DFT results

With PET-OMat-S (machine-learned potential), we obtain for IrCo3 (space group Pm-3m) (remark: without LO-TO splitting) an ω_max(Γ) of 205 cm^-1.

With DFT-r2SCAN, we obtain for HfNb5N6 (space group Cmmm) a ΔEf of -1.31 eV/atom.

With DFT-PBEsol, we obtain for Ge2STe (space group Pm) (biaxial ε∥ = +2%, (001) plane) an a-axis length of 4.259 angstrom, a b-axis lattice constant of 4.043 angstrom, a cell parameter along the c axis of 5.827 angstrom, a ρ_calc of 5.073 g/cm^3, an average nearest-neighbor distance of 2.560 angstrom and a shortest Ge–neighbor distance in the first coordination shell of 2.417 angstrom.

When Nb (Im-3m) is measured, the volume is 18.07 Å³/atom (diffraction). Calculations on Nb (niobium) (space group Im-3m) with DFT-PBE yield an atomic volume of 18.1 Å³/atom.

Calculations on HfSiC2 (space group R3m) (biaxial ε∥ = -2%, (0001) plane) with rev-vdW-DF2 yield a theoretical bandgap energy of 1.17 eV.

Calculations on MnFe2CoNi8 (space group P4/mmm) (-3% uniaxial strain along [001]) with MEAM (force field) yield an atomic volume of 11.1 Å³/atom.

With LDA (VWN), we obtain for VPtS4 (space group P2/m) a net magnetization of 0.18 μB/atom.

Calculations on Fe2Co4TlGa (space group R-3m) with DFT-PBEsol yield a maximum spin magnetic moment on a single atom of 2.796 μB.

With DFT-r2SCAN, we obtain for B2 TiRu (space group Pm-3m) (biaxial ε∥ = +3.6%, (111) plane) (remark: without LO-TO splitting) an ω_max(Γ) of 237 cm^-1.

With DFT-PBE, we obtain for HfNbCN (space group R3m) (under uniaxial strain of -1.5% in the [0001] direction) an a-axis length of 3.207 angstrom, a cell parameter along the c axis of 15.51 angstrom, a ρ_calc of 10.73 g/cm^3, an average nearest-neighbor distance of 2.242 angstrom, a shortest N–neighbor distance in the first coordination shell of 2.273 angstrom and a maximum distance from N to its first-shell neighbors of 2.281 angstrom.

Calculations on Pb4C3Ge (space group P3m1) with r2SCAN+rVV10 (remark: doubtful: it includes the strain energy of another functional's geometry) yield a ΔEf of 1.24 eV/atom.

Calculations on Sc2InN3 (space group P-3m1) with SCAN yield a theoretical Eg (direct) of 2.554 eV.

With rev-vdW-DF2, we obtain for ScTaSe2Te2 (space group P3m1) (under uniaxial strain of -1% in the [11-20] direction) (remark: doubtful: the k-mesh, or the interpolation on it, may be too coarse) a DOS within ~0.2 eV of EF of 0.643 states/eV per atom.

Calculations on TiWCu2 (space group P4/mmm) with MACE-MPA-0 (machine-learned potential) yield a K0 of 151 GPa.

With PET-MAD-S 1.6 (machine-learned potential), we obtain for Cu2ClBr (space group P3m1) a ΔEf of -0.48 eV/atom.

Calculations on trigonal selenium (space group P3_221) with r2SCAN+D4 (remark: doubtful: it relaxed to a cell whose proportions differ from the given one's by over 8%) yield an E − E(C2/m) of -199.8 meV/atom.

As measured, BaB6 (Pm-3m) has a Debye temperature of 824 K. Calculations on BaB6 (space group Pm-3m) with DFT-r2SCAN yield a polycrystalline longitudinal sound velocity of 8.800 km/s, a vt (polycrystal) of 5.669 km/s and a Debye temperature from elastic constants of 830.6 K.

With DFT-PBEsol, we obtain for hexagonal lithium antimonide (cell parameters taken from Li3Bi) (remark: without LO-TO splitting) an ω_max(Γ) of 399 cm^-1.

Calculations on Ti3GeO8 (space group P4/mmm) with vdW-DF-C09 (remark: doubtful: it includes the strain energy of another functional's geometry) yield a ΔEf of -2.67 eV/atom.

Calculations on a 2D sheet of NbSe2 (niobium diselenide) with GFN1-xTB (tight binding) (remark: without LO-TO splitting) yield an ω_max(Γ) of 266 cm^-1.

Measurements on GaTe (C2/m) find a bulk modulus of 36.1 GPa (high-pressure diffraction). Calculations on h-gallium telluride with DFT (LDA) yield a K0 of 28 GPa.

Calculations on Lu3NiGa5 (space group P-62m) (under uniaxial strain of -0.5% in the [0001] direction) with DFT-PBE yield an atomic volume of 18.5 Å³/atom.

With PBE0, we obtain for ScInSi2O7 (space group C2) a theoretical Eg (direct) of 6.216 eV.

With revPBE, we obtain for MnVP2 (space group P-3m1) a DOS within ~0.2 eV of EF of 0.696 states/eV per atom, an average band velocity magnitude at EF of 2.544 10⁵ m/s, a spin polarization near the Fermi level of -8.95 % and a maximum spin magnetic moment on a single atom of 1.902 μB.